Calculated properties

| Formula | Space group | System | Method | Remark | Result | lab value |
|---|---|---|---|---|---|---|
| tetragonal CoZn₂Al₆ | No. 139 | - | DFT (r2SCAN) | - | formation energy -0.1 eV per atom | - |
| trigonal Sn₉W₄Se₄S₁₉ | No. 143 | - | HSE06+D3 | - | volume 22 Å³ per atom | - |
| hexagonal BaHfS₃ | No. 194 | gap: own, wavelength: 248, period: 100, width: 30, height: 150 | r2SCAN, with independent particles | - | film's refractive index n at 248 nm 2.44; film's extinction coefficient k at 248 nm 1.37 | - |
| trigonal GaSiO₃ | No. 162 | - | DFT (r2SCAN) | - | volume 11 Å³ per atom | - |
| orthorhombic Pd₂Al₂GeSi | No. 62 | - | DFT (r2SCAN) | - | ratio of the second-greatest to the greatest of the three principal plasma energies 0.83; share of sunlight that a flat surface absorbs 35 %; transmittance of daylight through a film 10 nm thick 38 %; plasmonic quality −ε1/ε2 at 800 nm 1.43; reflectance at 800 nm 75 %; contrast of the reflectance between polarisations at 800 nm 3 points | - |
| tetragonal HfZrRuTe | No. 129 | - | DFT (r2SCAN) | - | density 10.35 g/cm³; cohesive energy 5.44 eV/atom; states at Fermi level 0.68 per eV per atom | - |
| monoclinic NiV₂Se₆ | No. 12 | spin-orbit: if heavy | r2SCAN with the coupling to phonons | - | Sommerfeld coefficient γ in r2SCAN, with any correction for spin-orbit coupling 8.62 mJ/(mol K²) | - |
| tetragonal FeB₂O₄ | No. 82 | - | r2SCAN+U | - | largest atomic moment 3.44 μB; magnetisation 0.00 T; lead of parallel spins over the best other order -14 meV per magnetic atom | - |
| Mg2GaSbN4 | I-4 | (100) surface | DFT (r2SCAN) | - | surface energy 2.6 J/m² | - |
| alpha-MgH₂ | No. 136 | - | DFT (r2SCAN) | - | shear modulus 38 GPa; Young's modulus 92 GPa | - |
| trigonal ZnGe₂F₆ | No. 147 | - | HSE06, on the structure from r2SCAN | - | electronic permittivity in HSE06 2.41 | - |
| NdLuSc2O6 | Ibca | - | DFT (r2SCAN) | 4f moments left out | magnetic moment 0.0 μB per atom | - |
| trigonal Re₂AgB₃ | No. 164 | - | a learned potential, on a structure that the potential relaxed and DFT didn't | - | volume by a learned potential, on a structure that it relaxed and DFT didn't 10.79 Å³ per atom; formation energy by a learned potential, on a structure that it relaxed and DFT didn't -0.270 eV per atom; energy above rivals by a learned potential, on a structure that it relaxed and DFT didn't 39 meV per atom | - |
| hexagonal AcHgIn | No. 186 | - | r2SCAN+rVV10 | - | formation energy -0.7 eV per atom | - |
| rhombohedral CrBS₃ | No. 167 | - | r2SCAN+rVV10 | - | density 3.30 g/cm³; energy above competing phases 85 meV/atom; cohesive energy 4.53 eV/atom | - |
| orthorhombic Zn₁₅In₂P₁₂ | No. 22 | - | DFT (r2SCAN) | - | density 4.67 g/cm³; energy above competing phases 18 meV/atom; cohesive energy 2.60 eV/atom | - |
| delafossite CuScO2 | R-3m | temperature: 300 | Boltzmann equation in r2SCAN | - | mean lattice thermal conductivity at 300 K by the Boltzmann equation in r2SCAN 22.29 W/(m K); lattice thermal conductivity in its worst direction at 300 K by the Boltzmann equation in r2SCAN 18.89 W/(m K); ratio of the best direction's lattice thermal conductivity to the worst's at 300 K by the Boltzmann equation in r2SCAN 1.54; mean width of the phonons, as a share of their frequency, at 300 K by the Boltzmann equation in r2SCAN 1.62 %; share of the lattice thermal conductivity that is tunnelling between modes at 300 K by the Boltzmann equation in r2SCAN 0.68 % | - |
| ErGa3 | Pm-3m | - | DFT (r2SCAN) | - | volume 19 Å³ per atom | volume = 18.67 Å³/atom (diffraction) |
| Al2S3 | Pna21 | - | hybrid DFT (HSE06) | - | calculated band gap 2.8 eV | Al2S3 (wurtzite): band gap = 4.1 eV (298 K) |
| cubic YRhTe | No. 216 | - | r2SCAN+rVV10 | - | bulk modulus 110 GPa | - |
| TlCu2TaTe4 | C2 | temperature: 300 | Boltzmann equation in PET-MAD, on a structure that the potential relaxed and DFT didn't | - | mean lattice thermal conductivity at 300 K by the Boltzmann equation in a learned potential 0.20 W/(m K); lattice thermal conductivity in its best direction at 300 K by the Boltzmann equation in a learned potential 0.31 W/(m K); lattice thermal conductivity in its worst direction at 300 K by the Boltzmann equation in a learned potential 0.11 W/(m K); ratio of the best direction's lattice thermal conductivity to the worst's at 300 K by the Boltzmann equation in a learned potential 2.80; mean lattice thermal conductivity with one isotope of each element at 300 K by the Boltzmann equation in a learned potential 0.20 W/(m K); mean width of the phonons, as a share of their frequency, at 300 K by the Boltzmann equation in a learned potential 7.39 % | - |
| TlVTeO6 | Cc | - | r2SCAN+U | - | bulk modulus 109 GPa | - |
| CuCdBS3 | Cc | - | DFT (r2SCAN) | - | electronic permittivity by r2SCAN 6.79 | - |
| In4Ge(PF6)4Cl2 | C2 | - | r2SCAN+rVV10 | - | magnetic moment 0.0 μB per atom | - |